{"formula": "trigonal ScAu2NiO4", "sg": "P-3m1", "xc": "DFT (PBE)", "remark": "not the ground state", "near-Fermi-level density of states (DOS, window half-width ≈ 0.2 eV) [states/eV per atom]": 0.311, "spin polarization ratio near the Fermi energy [%]": 87.36, "largest atomic spin magnetic moment [Bohr magnetons]": 0.889}
{"formula": "monoclinic Hg2ZnTe3", "sg": "C2", "xc": "r2SCAN+D3(BJ)", "remark": "doubtful", "direction-averaged optical dielectric constant": 11.14, "directionally averaged long-wavelength refractive index": 3.338}
{"formula": "hexagonal Ru4GeSi", "sg": "P-6m2", "case": "2 GPa", "xc": "DFT (PBEsol)", "cell volume per atom [Å^3/atom]": 13}
{"formula": "trigonal In5Al3N8", "sg": "P3m1", "case": "-1.6% (0001) biaxial strain", "xc": "PET-OMat-S (machine-learned potential)", "cell volume per atom [Å^3/atom]": 14}
{"formula": "tetragonal Sr2H2ClBr", "sg": "P4mm", "case": "-0.8% uniaxial strain parallel to [100]", "xc": "DFT (PBEsol)", "cell volume per atom [Å^3/atom]": 20}
{"formula": "YAlSc8Ga2N12", "sg": "C2/m", "xc": "PET-OMat-S (machine-learned potential)", "incompressibility [GPa]": 189}
{"formula": "Ti3VO8", "sg": "C2/m", "xc": "WC", "formation enthalpy [eV/atom]": -3.1}
{"formula": "CuH", "sg": "P63mc", "xc": "WC", "calculated direct gap E_g,dir [eV]": 1.440}
{"formula": "PbGe2C", "sg": "P3m1", "case": "-3% biaxial strain in the (0001) plane", "xc": "rev-vdW-DF2", "lattice parameter a [Å]": 3.145, "c-axis length [Å]": 8.976, "density [g/cm³]": 7.870, "mean nearest-neighbour (NN) spacing [Å]": 2.190, "minimum distance from Pb to its nearest neighbors [Å]": 2.878, "distance from Pb to its farthest first-shell neighbor [Å]": 3.145}
{"formula": "orthorhombic BaCaZr2O6", "sg": "Amm2", "xc": "DFT-LDA", "remark": "doubtful", "directional harmonic mean hole mass ⟨1/m_h*⟩⁻¹ [m_e]": 1.786}
{"formula": "rhombohedral YFeO3", "sg": "R-3", "xc": "r2SCAN meta-GGA", "net magnetic moment μ [Bohr magnetons per atom]": 0.0}
{"formula": "Sr2MnCoO6", "sg": "P4/mmm", "case": "-1% uniaxial strain along [110]", "xc": "DFT (PBEsol)", "average strain perpendicular to the loading direction [%]": 0.298}
{"formula": "InCuO", "sg": "Cmme", "xc": "WC", "near-Fermi-level density of states (DOS, window half-width ≈ 0.4 eV) [states/eV per atom]": 0.165}
{"formula": "Si-III", "xc": "PET-MAD-S 1.6 (machine-learned potential)", "incompressibility [GPa]": 86, "expt.": "bulk modulus = 117 GPa (Si-III (bc8), pressure derivative fixed at 5, compression)"}
{"formula": "rhombohedral VOF", "sg": "R-3", "xc": "DFT (PBEsol)", "largest atomic spin magnetic moment [Bohr magnetons]": 1.832}
{"formula": "monoclinic InAl2Sb3", "sg": "Cm", "case": "Cm ordered phase, 44% dissimilar pairs", "xc": "DFT (PBE)", "energy relative to the Cm ordering with 50% unlike pairs [meV/atom]": 4.609}
{"formula": "Mn3Co3Ga2N2", "sg": "Pmmm", "xc": "DFT (PBEsol)", "net magnetic moment μ [Bohr magnetons per atom]": 0.2}
{"formula": "rhombohedral GeSi4C5", "sg": "R3m", "case": "fixed SnSi4C5 cell", "xc": "DFT (PBEsol)", "calculated direct gap E_g,dir [eV]": 2.992}
{"formula": "orthorhombic HfTiSi4", "sg": "F222", "case": "2.5 GPa", "xc": "DFT (PBE)", "lattice parameter a [Å]": 4.913, "b lattice parameter [Å]": 8.406, "c-axis length [Å]": 8.747, "density [g/cm³]": 6.227, "mean nearest-neighbour (NN) spacing [Å]": 2.588, "minimum distance from Ti to its nearest neighbors [Å]": 2.619}
{"formula": "monoclinic Ga2Al2PAs3", "sg": "Cm", "xc": "DFT (PBEsol)", "formation enthalpy [eV/atom]": -0.4}
{"formula": "Ru", "xc": "DFT-LDA", "cell volume per atom [Å^3/atom]": 13, "expt.": "volume = 13.57 Å³/atom (diffraction)"}
{"formula": "hexagonal MoSSe", "sg": "P-6m2", "case": "-1.5% uniaxial strain parallel to [11-20]", "xc": "MACE-MPA-0+D3(BJ) (machine-learned potential)", "energy relative to the unstrained structure [meV/atom]": 3.059, "uniaxial stress (tension positive) [GPa]": -3.487}
{"formula": "Cs4BiTaCl12", "sg": "R-3m", "case": "+1% biaxial strain in the (0001) plane, other dimensions held", "xc": "PBE0@PBE", "calculated direct gap E_g,dir [eV]": 3.148}
{"formula": "C15 ScAl2", "sg": "Fd-3m", "case": "+3% (001) biaxial strain", "xc": "WC", "min. optical phonon freq. at Γ (imag. as negative) [cm⁻¹]": 139.9}
{"formula": "cristobalite-type BAsO4", "case": "+1% (110) biaxial strain", "xc": "DFT (PBEsol)", "low-frequency dielectric constant": 6}
{"formula": "hexagonal ZnIn2TiN4", "sg": "P-6m2", "xc": "DFT (PBEsol)", "average electron effective mass [m_e]": 0.09}
{"formula": "orthorhombic Sr3Co6Ge4P2", "sg": "Immm", "xc": "DFT (PBE)", "cell volume per atom [Å^3/atom]": 17}
{"formula": "Sc3BSn", "sg": "Pm-3m", "xc": "DFT (PBE)", "min. optical phonon freq. at Γ (imag. as negative) [cm⁻¹]": 123.0}
{"formula": "trigonal CdZnO2", "sg": "P3m1", "case": "+1.5% (0001) biaxial strain", "xc": "r2SCAN meta-GGA", "cell volume per atom [Å^3/atom]": 14}
{"formula": "trigonal Ta6CN2", "sg": "P312", "case": "+1.2% uniaxial strain parallel to [0001]", "xc": "PET-OMAD-S (machine-learned potential)", "cell volume per atom [Å^3/atom]": 13}
{"formula": "orthorhombic CoPtNi", "sg": "Imm2", "xc": "EAM (force field)", "cell volume per atom [Å^3/atom]": 12}
{"formula": "monoclinic Ge4SSe3", "sg": "Pm", "xc": "rev-vdW-DF2", "remark": "doubtful", "lattice parameter a [Å]": 4.410, "b lattice parameter [Å]": 3.812}